Crystal	Space group	System	Method	Remark	Result	expt.
NaMgAsO4	I-4, #82	-	r2SCAN-L	-	volume per atom 15 Å3/atom	-
AlAsO4 (aluminum arsenate)	F-43m, #216	-	r2SCAN-L	-	volume per atom 20 Å3/atom	AlAsO4 (P3121): volume = 13.61 Å³/atom (173 K, diffraction)
Cs4BaSr3Bi4	I-42m, #121	+0.8% biaxial strain parallel to (001)	r2SCAN meta-GGA	-	frequency of the lowest Γ-point optical mode (negative values denote imaginary frequencies) 24.03 cm⁻¹	-
SnC (tin carbide)	P42/mnm, #136	uniaxially strained by +1% along [001]	r2SCAN meta-GGA	-	cell parameter a 6.133 Å; c-axis length 3.601 Å; mass density 6.409 g/cm3; average nearest-neighbor distance 2.165 Å; minimum distance from C to its nearest neighbors 2.165 Å; maximum distance from C to its first-shell neighbors 2.217 Å	-
Ti2Sn	I4/mmm	on the lattice of Hf2Sn	HISS	-	density of states within about 0.2 eV of the Fermi energy 1.038 states/eV per atom; average Fermi velocity 1.936 10⁵ m/s	-
InGaNAs	Pm	-	PET-OMat-S (machine-learned potential)	-	volume per atom 20 Å3/atom	-
Ti4Ni4In2BiSb	I-4	-	HSE06 hybrid DFT	-	mass density 7.908 g/cm3; average nearest-neighbor distance 2.537 Å; cell parameter a 5.913 Å; c-axis length 11.85 Å; mean Sb–neighbor distance (4 nearest neighbors) 2.510 Å; mean Bi–neighbor distance (4 nearest neighbors) 2.576 Å	-
Sr3MgN	Pm-3m, #221	-	WC	-	enthalpy of formation -0.3 eV/atom	-
BaSc2O2	I4/mmm, #139	-	BLYP	-	density of states within about 0.2 eV of the Fermi energy 0.491 states/eV per atom; Hill-averaged shear modulus G_H 19.48 GPa; aggregate Young's modulus Y (VRH) 50.14 GPa; C11 95.39 GPa; C12 18.66 GPa; C13 24.41 GPa	-
Ge5Si3	Pm	+3.6% biaxial strain in the (001) plane	r2SCAN meta-GGA	-	cell parameter a 6.721 Å; unit-cell edge length b 4.071 Å; c-axis length 6.710 Å; mass density 4.046 g/cm3; average nearest-neighbor distance 2.423 Å; minimum distance from Si to its nearest neighbors 2.400 Å	-
Hf5Cr	Cmmm, #65	-	DFT-LDA	doubtful: it includes the strain energy of another functional's geometry	enthalpy of formation 0.1 eV/atom	-
HgHfF6	R-3	-	HSE06 hybrid DFT	doubtful	harmonic average of the effective mass of holes over crystal directions 0.893 mₑ	-